- chalcopyrite silver indium disulfide: HSE06 hybrid DFT computed minimum direct band gap 1.47 eV [experiment: band gap 1.9 eV (chalcopyrite, 298 K, low-temperature form)]
- TlBO3 (R-3c): HSE06 hybrid DFT computed minimum direct band gap 2.87 eV
- LiSn2N3 (Cmc21): HSE06 hybrid DFT computed minimum direct band gap 1.99 eV
- Ba2MnH7 (Imm2): HSE06 hybrid DFT computed minimum direct band gap 2.92 eV
- K2PdO2 (Immm): HSE06 hybrid DFT computed minimum direct band gap 3.55 eV
- Na2Ca3S4 (R-3m): HSE06 hybrid DFT computed minimum direct band gap 4.27 eV
- Hg3O2F2 (I213): r2SCAN+rVV10 computed minimum direct band gap 0.80 eV
- silver tantalate (AgTaO3) (R-3c): HSE06 hybrid DFT computed minimum direct band gap 3.54 eV
- CsMgH3 (R-3m): HSE06 hybrid DFT computed minimum direct band gap 4.27 eV
- Na2CdO2 (I4/mmm): HSE06 hybrid DFT computed minimum direct band gap 2.87 eV
- cinnabar mercury(II) telluride: HSE06 hybrid DFT computed minimum direct band gap 1.27 eV [experiment: HgTe (zincblende, F-43m): band gap 0.0 eV (298 K, zero-gap, direct)]
- LaGaO3 (Imma): r2SCAN meta-GGA computed minimum direct band gap 4.32 eV [experiment: LaGaO3 (Pnma): band gap 4.4 eV]
- ordered ZnHf0.5Ti0.5N2 (Cm): HSE06+D3 computed minimum direct band gap 2.69 eV, calculated density 7.76 g/cc
- Ba2PtH6 (Cmce): r2SCAN meta-GGA computed minimum direct band gap 2.13 eV
- lithium aluminum ditelluride (LiAlTe2) (I-42d): HSE06 hybrid DFT computed minimum direct band gap 3.09 eV
- GaRhCl6 (Fdd2): HSE06 hybrid DFT computed minimum direct band gap 3.59 eV
- LaAl3C3 (R3m): r2SCAN meta-GGA computed minimum direct band gap 1.05 eV
- beta-gallium sesquioxide: r2SCAN+rVV10 computed minimum direct band gap 3.07 eV [experiment: smallest direct gap 4.9 eV (β, ARPES)]
- Bi2ZnO6 (P-31m): HSE06 hybrid DFT computed minimum direct band gap 1.16 eV [experiment: Bi2ZnO6 (trirutile, P42/mnm): band gap 1.53 eV]
- ThCl4 (I41/amd): HSE06 hybrid DFT computed minimum direct band gap 5.40 eV
- KNa3O2 (Pn-3m): r2SCAN meta-GGA computed minimum direct band gap 2.07 eV
- trithorium tetranitride (Th3N4) (R-3m): HSE06 hybrid DFT computed minimum direct band gap 2.86 eV
- KAl3Ti2O9 (P-3): HSE06 hybrid DFT computed minimum direct band gap 5.16 eV
- Ba2CuO2I (R-3m): HSE06 hybrid DFT computed minimum direct band gap 3.70 eV
- TlYO2Br2 (Immm): r2SCAN+rVV10 computed minimum direct band gap 1.41 eV
- ZnIn2Te2O10 (P42/mnm): HSE06+D3 computed minimum direct band gap 2.65 eV, calculated density 6.78 g/cc, energy relative to competing phases 30 meV atom⁻¹
- lithium boronitride (Li3BN2) (P42/mnm): HSE06 hybrid DFT computed minimum direct band gap 5.24 eV
- Li2CeN2 (P-3m1): HSE06 hybrid DFT computed minimum direct band gap 2.80 eV
- LiSbTeO6 (R3): HSE06 hybrid DFT computed minimum direct band gap 3.33 eV
- yttrium monoaluminate (YAlO3) (R-3c): r2SCAN meta-GGA computed minimum direct band gap 5.71 eV
- CuGaSiTe4 (I-4): HSE06 hybrid DFT computed minimum direct band gap 2.08 eV
- Sc2O2IBr (C2/m): HSE06+D3 computed minimum direct band gap 4.10 eV, calculated density 4.53 g/cc, energy relative to competing phases -3 meV atom⁻¹